{"compound": "tetragonal RuCoTiSi₆", "space_group": "I4mm", "method": "PET-OMat-S (machine-learned potential)", "C44 [GPa]": 108.3}
{"compound": "wurtzite SiC", "system": "initial structure: wurtzite", "method": "HSE06@PBE", "calculated E_g (direct) [eV]": 5.041, "lab value": "SiC (3C, F-43m): smallest direct gap = 6.0 eV (298 K)"}
{"compound": "trigonal NaCdFeF₆", "space_group": "P321", "method": "PBE+U", "calculated lowest unoccupied minus highest occupied band energy on the Brillouin-zone sampling grid (can exceed the band gap, 0 if smaller than 0.1 eV) [eV]": 3.81}
{"compound": "rhombohedral Hg₅S₄Se", "space_group": "R3m", "system": "external pressure of 6 GPa", "method": "rev-vdW-DF2", "calculated band gap [eV]": 0.00}
{"compound": "monoclinic SnSi₃C₂Ge₂", "space_group": "Cm", "system": "-2% uniaxial deformation along [100]", "method": "GFN1-xTB (tight binding)", "density of electronic states g(E) within roughly 0.2 eV on either side of the Fermi level [states/eV per atom]": 0.048}
{"compound": "TiN", "system": "ε_biax = -1.5% in the (001) plane", "method": "DFT (PBEsol)", "remark": "without LO-TO splitting", "top zone-centre optical mode [cm-1]": 585}
{"compound": "rhombohedral Sc₂In₂GaN₅", "space_group": "R3m", "system": "ε_biax = +1.5% in the (0001) plane", "method": "TPSS", "reciprocal of the direction-averaged inverse hole effective mass [mₑ]": 0.690}
{"compound": "Ni", "system": "ferromagnetic", "method": "DFT (PBEsol)", "cell length a [Å]": 3.460, "ρ [g/cm3]": 9.415, "mean NN distance [Å]": 2.446, "lab value": "Ni (Fm-3m): a = 3.524 Å (powder, standard reference value, from (222) reflection, X-ray diffraction); Ni (fcc, Fm-3m): density = 8.9 g/cm³ (298 K)"}
{"compound": "trigonal BaAg₂S₂", "space_group": "P3̄m1", "method": "GW (G₀W₀@PBE)", "calculated E_g (direct) [eV]": 1.642}
{"compound": "monoclinic HfSSe", "space_group": "C2/m", "method": "DFT-LDA", "remark": "doubtful: the gap is so narrow that the bands may be inverted", "reciprocal of the direction-averaged inverse hole effective mass [mₑ]": 0.248}
{"compound": "hexagonal GaSe", "space_group": "P6₃/mmc", "system": "ε_biax = +1% in the (112̄0) plane", "method": "PET-OMAD-S (machine-learned potential)", "volume per atom [Å^3/atom]": 20.7, "lab value": "unstrained GaSe (P-6m2): volume = 24.14 Å³/atom (diffraction)"}
{"compound": "rhombohedral Al₇CCl₁₂", "space_group": "R3̄", "method": "DFT (PBE)", "ρ [g/cm3]": 2.354, "mean NN distance [Å]": 2.338, "cell length a [Å]": 13.33, "lattice constant c [Å]": 8.612, "mean Al-site bond distance (CN = 6) [Å]": 2.488}